CdSe2Te2Zn3 [#160], under uniaxial strain of +1.5% in the [11-20] direction by WC -> energy relative to the unstrained cell 0.898 meV/atom, uniaxial stress, positive in tension 0.728 GPa
CsIrS2 [#164] by DFT-LDA -> computed smallest direct gap 1.425 eV
beta-Ge3N4, [1-100], [11-20] shear strain component = +3.6% by HSE -> computed smallest direct gap 3.731 eV
L12 Pd3V, biaxially strained by +1.6% in the (111) plane by HSE (remark: not the ground state) -> net magnetic moment 0.46 μB/atom
BiCuSn [#216] by GGA-PBEsol -> density 9.137 g/cm³, mean distance to the nearest neighbour 2.848 Å, lattice constant a 6.576 Å, mean distance from the Cu site to its 8 nearest neighbours 2.848 Å
Ba2CaSe3 [#164], keeping the Ba2CaTe3 lattice by r²SCAN -> mean distance to the nearest neighbour 3.390 Å, mean distance from the Se site to its 6 nearest neighbours 3.422 Å
Co5MnSb [#123] by MACE-MPA-0 (machine-learned potential) -> shear modulus (Hill average) 56.21 GPa, Young's modulus (Hill average) 147.4 GPa, elastic constant C11 178.2 GPa, elastic constant C12 106.6 GPa, elastic constant C13 104.2 GPa, elastic constant C33 182.3 GPa
Al4As4CaSe [#160] by TASK -> mean electron effective mass 0.40 m_e
CuLaO2 [#194] by AM05 -> elastic constant C33 201.4 GPa, elastic constant C44 11.15 GPa, Poisson's ratio (Hill average) 0.381
C2Ga2Mo3Zr [#156] by DFT-LDA -> density of states within about 0.2 eV of the Fermi level 0.471 states/eV per atom
HgK2Se [#225] by evGW0@r2SCAN -> computed band gap 2.91 eV
CdO10Ti4Zn [#38] by GGA-PBEsol -> computed band gap 2.87 eV
Be2Cd2S3Te [#160] by GGA-PBEsol (remark: doubtful) -> static dielectric constant 9.8
Bi2CoO6 [#162], under uniaxial strain of +0.8% in the [0001] direction by r²SCAN -> net magnetic moment 0.34 μB/atom
TiO2-II [Pbcn], -0.5% biaxial strain in the (001) plane by DD-r2SCANH -> computed band gap 4.35 eV; vs lab value: TiO2 (Pbcn): band gap = 3.18 eV (powder, nanostructure, valence-loss EELS and UV-VIS diffuse reflectance)
SrAgLaIn [P4mm] by PET-MAD-S 1.6 (machine-learned potential) -> volume 30.4 Å³/atom